Formula; Space group; System; expt.; Method; Result
As2MgSe2Te2; R-3m, rhombohedral; temperature: 300, bands: hse06, carriers: electrons, doping: 19; -; derived from AMSET without the carriers' screening of phonons (r2SCAN's bands fitted to HSE06's, with spin-orbit coupling), and from the phonons' Boltzmann equation (r2SCAN+rVV10); maximum n-type thermoelectric figure of merit at 300 K using the computed κL 0.42
copper palladium oxide (CuPdO2); P4_2/mmc, tetragonal; -; -; r2SCAN+U; "modulus of rigidity 40 GPa; Young modulus 112 GPa"
Cu2MgSiTe4; I-42m, tetragonal; temperature: 600, bands: hse06, carriers: electrons, doping: 19; -; strained cells' levels (r2SCAN, without spin-orbit coupling); electron deformation potential 3.3 eV
HgO4S; Pmn2_1, orthorhombic; -; volume = 12.65 Å³/atom (diffraction); r2SCAN+rVV10; volume 13 Å³/atom
magnesium zinc vanadium oxide (Mg4Zn5V6O24); I-4, tetragonal; temperature: 300; -; Boltzmann equation in the hybrid HSE06; "mean phonon thermal conductivity at 300 K from Boltzmann transport with the HSE06 hybrid functional 1.17 W/m·K; κL along the lowest-κ direction at 300 K (HSE06, BTE) 0.86 W/m·K; HSE06 Boltzmann-transport lattice thermal conductivity anisotropy (highest/lowest direction) at 300 K 1.55; mode-averaged phonon linewidth normalized by frequency at 300 K with the HSE06 hybrid functional 6.9 %; relative coherence contribution to the lattice thermal conductivity at 300 K (HSE06) 73 %"
K2Hf3O6(O2); P-1; -; -; r2SCAN0; net magnetization 0.0 μB/atom
AgInAlOF5; Imma; -; -; r2SCAN+rVV10; net magnetization 0.0 μB/atom
TiPd3; P63/mmc; -; -; GGA-PBEsol; net magnetization 0.0 μB/atom
Al3AsP2; I-4m2; carriers: electrons; -; PBEsol, with the gap widened to HSE06's; "electronic part of the relative permittivity after widening the bandgap to that of HSE06 7.8; static dielectric constant with the band gap corrected to the HSE06 value 9.9"
HNV2; R-3m, rhombohedral; spin-orbit: if heavy; -; phonons alone in r2SCAN, at 300 K; "intrinsic (phonon-limited) resistivity ρ at 300 K 20.50 uOhm cm; r2SCAN electron mean free path at 300 K, including any spin-orbit correction 5.0 nm"
mercury beryllium telluride (HgBeTe2); I-42d, tetragonal; -; -; r²SCAN; calculated energy band gap 1.4 eV
HfIr6InB; F-43m; -; -; GGA-PBEsol; "modulus of rigidity 142 GPa; Young modulus 366 GPa"
BeP2Si; I-42d, tetragonal; -; -; r2SCANh; "calculated minimum vertical gap between the valence and conduction bands 1.93 eV; volumetric mass density 2.47 g/cc; formation energy with respect to competing phases -156 meV per atom"
intermetallic La2Lu5Pd4; I4/mmm, tetragonal; element: La; -; a learned potential, harmonic, on a structure that the potential relaxed and DFT didn't; "lowest zone-center optical phonon frequency (MLIP, imaginary shown as negative) 27 cm^-1; maximum phonon frequency at Γ from a machine-learned interatomic potential (no NAC) 138 cm^-1; lowest vibrational wavenumber among modes that double the unit cell (machine-learned force field, negative when imaginary) 13 cm^-1; most negative phonon frequency (MLIP, 0 if no imaginary modes) 0 cm^-1; maximum phonon frequency (machine-learning potential) 139 cm^-1; ⟨ωph⟩ (ML potential) 84 cm^-1"
ordered Mg0.2Hg0.4Cd0.4Se; I-4m2, tetragonal; -; -; HSE; calculated minimum vertical gap between the valence and conduction bands 0.97 eV
silver manganese oxide (AgMn4O8); Cm, monoclinic; -; -; HSE; calculated energy band gap 1.6 eV